First-principles data

We ran r2SCAN on tetragonal Lu2SnO [P4/nmm, no. 129] (ε_[110] = +4.5%, uniaxial) and found that its a-axis lattice constant is 4.484 angstrom, its c is 8.490 angstrom, its calculated density is 9.441 g/cm^3, its ⟨d_NN⟩ is 2.469 angstrom, its min. O–1NN distance is 2.227 angstrom and its distance from oxygen to the furthest atom in its first coordination sphere is 2.319 angstrom.
We ran r2SCAN on rhombohedral YAgSe2 [R-3m, no. 166] and found that its calculated density is 6.098 g/cm^3, its ⟨d_NN⟩ is 2.883 angstrom, its a-axis lattice constant is 4.150 angstrom, its c is 19.43 angstrom and its average of the 6 shortest interatomic distances from the Y site is 2.875 angstrom. Measurements on YAgSe2 (orthorhombic, AgErSe2 type, P212121) find a density of 5.79 g/cm³ (X-ray density).
We ran optPBE-vdW on trigonal CdHg2ZnS4 [P3m1, no. 156] and found that its lowest zone-center optical phonon frequency (negative if imaginary) is 18.85 cm⁻¹.
We ran r2SCAN on MnCo3Al2 [Cmmm] (at 8 GPa) and found that its DOS within ~0.2 eV of E_F is 0.425 states/eV per atom, its spin polarization ratio near the Fermi energy is 50.81 % and its maximum local spin moment is 2.873 μB.
When Ta6Al7 [R-3m] is calculated with PET-OMat-S (machine-learned potential), the lowest zone-center optical phonon frequency (negative if imaginary) is 77.85 cm⁻¹.
When orthorhombic FeRh [Pmma, no. 51] is calculated with LDA (remark: not the ground state), the DOS within ~0.2 eV of E_F is 1.676 states/eV per atom, the spin polarization ratio near the Fermi energy is 37.72 % and the maximum local spin moment is 1.456 μB. Measurements on FeRh (Pm-3m) find an ordered moment of 3.3 μB (for Fe, neutron diffraction).
We ran MACE-MPA-0+D3(BJ) (machine-learned potential) on trigonal HfTi2SnS8 [P3m1, no. 156] (P = 3 GPa) and found that its volume is 19.3 Å3/atom.
We ran PET-OMat-S (machine-learned potential) on Ag2PdSn [P3m1] and found that its ΔH_f is -0.06 eV/atom.
When triclinic C8H6Cl4 [P-1, no. 2] is calculated with r2SCAN+D3(BJ), the calculated density is 1.700 g/cm^3, the ⟨d_NN⟩ is 1.306 angstrom, the a-axis lattice constant is 4.258 angstrom, the lattice constant b is 7.130 angstrom, the c is 8.521 angstrom and the average distance from the Cl site to its first coordination shell is 1.776 angstrom.
When triclinic PbAs2O2F8 [P-1, no. 2] is calculated with rev-vdW-DF2, the conduction-band effective mass is 1.15 mₑ.
We ran PBEsol on tetragonal NiRh3Co4 [P4mm, no. 99] and found that its volume is 11.7 Å3/atom.
When hexagonal Mg3Y3AgCuZn [P-6, no. 174] is calculated with PBEsol, the ΔH_f is -0.26 eV/atom.
We ran r2SCAN+rVV10 on orthorhombic Zr2PdSi2 [Immm, no. 71] (P = 3 GPa) and found that its DOS within ~0.2 eV of E_F is 0.556 states/eV per atom.
When monoclinic Hf3RhCo4Ir4 [P2/m, no. 10] is calculated with PBEsol, the DOS within ~0.4 eV of E_F is 1.092 states/eV per atom, the spin polarization ratio near the Fermi energy is -7.81 % and the maximum local spin moment is 0.550 μB.
When SeO2 [P42/mbc] is calculated with rev-vdW-DF2, the theoretical smallest direct gap is 3.622 eV.
When monoclinic ZnCdSn4O6 [Pm, no. 6] is calculated with r2SCAN, the hole conductivity effective mass (directional harmonic mean) is 1.397 mₑ.
When L10 FeNi [P4/mmm] (at 2 GPa) is calculated with PBEsol, the volume is 10.6 Å3/atom. Measurements on FeNi (P4/mmm) at ambient pressure find a volume of 11.49 Å³/atom (diffraction).
When tetragonal LaCuZnGe2 [I-4m2, no. 119] is calculated with PET-OMat-S (machine-learned potential), the lowest zone-center optical phonon frequency (negative if imaginary) is -36.35 cm⁻¹.
We ran GFN1-xTB (tight binding) on trigonal HfCo2NiSi5 [P3m1, no. 156] and found that its volume is 15.4 Å3/atom.
When tetragonal Ba5Sb2OSe [P4/mmm, no. 123] is calculated with MACE-MPA-0 (machine-learned potential), the incompressibility is 32 GPa.
When tetragonal NdBiTe [P4/nmm, no. 129] is calculated with r2SCAN, the ΔH_f is -1.33 eV/atom.
When CdHfN2 [I41/amd] is calculated with LDA, the volume is 12.2 Å3/atom.
When cubic SrAu4Sn [F-43m, no. 216] is calculated with PBEsol, the speed of sound (longitudinal, polycrystalline) is 3.228 km s⁻¹, the transverse sound velocity v_t of the polycrystalline aggregate is 1.423 km s⁻¹ and the Debye temperature derived from elastic moduli is 173.9 K.
When tetragonal V5Te4 [I4/m, no. 87] is calculated with HSE06 (remark: doubtful), the maximum local spin moment is 2.544 μB.
When ScIr2Cd [Fm-3m] is calculated with PBEsol, the elastic modulus C44 is 109.9 GPa, the ν_VRH is 0.346, the speed of sound (longitudinal, polycrystalline) is 4.441 km s⁻¹, the transverse sound velocity v_t of the polycrystalline aggregate is 2.154 km s⁻¹ and the Debye temperature derived from elastic moduli is 285.2 K.
We ran HSE06 on cubic PbHg3S4 [P-43m, no. 215] and found that its incompressibility is 52 GPa.
We ran HSE06 on trigonal Cu2Ga2Sn [P-3m1, no. 164] (lattice fixed to that of Rh2Ga2Sn) and found that its theoretical E_gap is 0.00 eV.
We ran PBEsol on tetragonal ZrMn2P2 [I4/mmm, no. 139] and found that its volume is 12.9 Å3/atom.
We ran PBEsol on cubic BaVS3 [Pm-3m, no. 221] (P = 2 GPa) (remark: doubtful) and found that its net magnetization is 0.07 Bohr magnetons per atom.
We ran GW (G0W0 from r2SCAN) on rock salt YN [Fm-3m, no. 225] (-1% biaxial strain parallel to (111)) and found that its theoretical smallest direct gap is 1.182 eV. In experiments on unstrained YN (Fm-3m), the smallest direct gap is 1.45 eV (powder, optical absorption edge).
We ran rev-vdW-DF2 on Hf2TiSe3Te3 [P3m1] (remark: doubtful) and found that its reflectance at 589 nm is 42.46 % and its extinction coefficient κ (λ = 589 nm) is 2.158.
We ran HSE06 on rhombohedral Mg3Sc2O6 [R3m, no. 160] and found that its ΔH_f is -3.16 eV/atom.